Computed values

We ran DFT (PBEsol) on Sb3Se2 (space group R-3m) (on the lattice of Sb3Te2) (remark: doubtful: a control may not isolate what it is meant to, or may not be quite as described; without LO-TO splitting) and found that its highest phonon wavenumber at q = 0 (without LO–TO splitting) is 167 cm⁻¹.

We ran MACE-MPA-0 (machine-learned potential) on LaScNi2Sn2 (space group P-3m1) (remark: without LO-TO splitting) and found that its highest phonon wavenumber at q = 0 (without LO–TO splitting) is 217 cm⁻¹.

When RuPt (space group P4/mmm) is calculated with MACE-MPA-0 (machine-learned potential) (remark: without LO-TO splitting), the highest phonon wavenumber at q = 0 (without LO–TO splitting) is 158 cm⁻¹.

When ZrVBi (space group I4/mmm) (on the lattice of ZrVSb) is calculated with hybrid DFT (HSE06) (remark: without LO-TO splitting), the highest phonon wavenumber at q = 0 (without LO–TO splitting) is 302 cm⁻¹.

When ScRh2NiB (space group P4/mmm) (+3% biaxial strain in the (110) plane) is calculated with DFT (r2SCAN) (remark: without LO-TO splitting), the highest phonon wavenumber at q = 0 (without LO–TO splitting) is 563 cm⁻¹.

We ran SevenNet-l3i5 (machine-learned potential) on CdHe2TiF6 (space group Fm-3m) (remark: without LO-TO splitting) and found that its highest phonon wavenumber at q = 0 (without LO–TO splitting) is 630 cm⁻¹.

When Sc3AgAl2 (space group P4/mmm) is calculated with HISS (remark: doubtful: it relaxed to a cell whose proportions differ from the given one's by over 8%; without LO-TO splitting), the highest phonon wavenumber at q = 0 (without LO–TO splitting) is 290 cm⁻¹.

When In4Al2NSbAs4 (space group Pm) (+0.5% uniaxial strain along [100]) is calculated with DFT (PBEsol) (remark: without LO-TO splitting), the highest phonon wavenumber at q = 0 (without LO–TO splitting) is 486 cm⁻¹.

When K2TlAsCl6 (space group R3) (-0.8% biaxial strain in the (11-20) plane) is calculated with DFT (PBEsol) (remark: without LO-TO splitting), the highest phonon wavenumber at q = 0 (without LO–TO splitting) is 256 cm⁻¹.

When KNa2TlBrCl3 (space group Pm) (+3% biaxial strain in the (001) plane, other dimensions held) is calculated with DFT (PBEsol) (remark: without LO-TO splitting), the highest phonon wavenumber at q = 0 (without LO–TO splitting) is 155 cm⁻¹.

When Ge4As7N (space group R3) (on the lattice of Si4As7N) is calculated with PET-OMat-S (machine-learned potential) (remark: without LO-TO splitting), the highest phonon wavenumber at q = 0 (without LO–TO splitting) is 455 cm⁻¹.

When RbIn2ClBr2 (space group I4/mmm) (on the lattice of KIn2ClBr2) is calculated with DFT (r2SCAN) (remark: without LO-TO splitting), the highest phonon wavenumber at q = 0 (without LO–TO splitting) is 130 cm⁻¹.

We ran DFT (r2SCAN) on fluorite-type CoSi2 (remark: without LO-TO splitting) and found that its highest phonon wavenumber at q = 0 (without LO–TO splitting) is 348 cm⁻¹.

When Mo2Si3C5 (space group R3m) (-1% biaxial strain in the (0001) plane) is calculated with PET-OMat-S (machine-learned potential) (remark: without LO-TO splitting), the highest phonon wavenumber at q = 0 (without LO–TO splitting) is 832 cm⁻¹.

When Li4AuNI2 (space group Immm) is calculated with hybrid DFT (HSE06) (remark: doubtful: two programs disagree under PBEsol; without LO-TO splitting), the highest phonon wavenumber at q = 0 (without LO–TO splitting) is 647 cm⁻¹.

We ran SOGGA on wurtzite CdO (space group P6_3mc) (+2% uniaxial strain along [1-100]) (remark: without LO-TO splitting) and found that its highest phonon wavenumber at q = 0 (without LO–TO splitting) is 417 cm⁻¹. Experimentally, unstrained CdO (rocksalt, Fm-3m) has a highest zone-centre phonon of 262 cm⁻¹ (infrared measurements).

When CdGa2GeAs4 (space group I-42m) is calculated with DFT (PBEsol) (remark: without LO-TO splitting), the highest phonon wavenumber at q = 0 (without LO–TO splitting) is 265 cm⁻¹.

When Ti2GeO6 (space group P-31m) is calculated with rigid-ion Morse (force field) (remark: without LO-TO splitting), the highest phonon wavenumber at q = 0 (without LO–TO splitting) is 868 cm⁻¹.

When InCdBiCl6 (space group P312) is calculated with hybrid DFT (HSE06) (remark: without LO-TO splitting), the highest phonon wavenumber at q = 0 (without LO–TO splitting) is 247 cm⁻¹.

When KLiO (space group Cmce) (+1.5% shear strain between [100] and [010]) is calculated with DFT (r2SCAN) (remark: without LO-TO splitting), the highest phonon wavenumber at q = 0 (without LO–TO splitting) is 677 cm⁻¹.

When α-Zn2V2O7 is calculated with DFT (PBEsol) (remark: without LO-TO splitting), the highest phonon wavenumber at q = 0 (without LO–TO splitting) is 964 cm⁻¹.

We ran PET-OMat-S (machine-learned potential) on AgSbTe (space group C2/c) (remark: without LO-TO splitting) and found that its highest phonon wavenumber at q = 0 (without LO–TO splitting) is 166 cm⁻¹.

When rhombohedral BaBiO3 (-1.6% uniaxial strain along [0001]) is calculated with DFT (PBEsol) (remark: without LO-TO splitting), the highest phonon wavenumber at q = 0 (without LO–TO splitting) is 484 cm⁻¹. Experiment gives unstrained BaBiO3 (breathing-distorted perovskite, C2/m) a highest zone-centre phonon of 565 cm⁻¹ (Raman scattering).

We ran optPBE-vdW on GaAl2BSb4 (space group Pm) (remark: without LO-TO splitting) and found that its highest phonon wavenumber at q = 0 (without LO–TO splitting) is 493 cm⁻¹.